Co(H2PO2)Cl·H2O (Pbca): calculated and measured properties

Volume: calculated: r2SCAN+rVV10 11.07 Å³/atom; r2SCAN+U+rVV10 11.17 Å³/atom; DFT (r2SCAN) 11.56 Å³/atom | experiment: 11.50 Å³/atom (diffraction)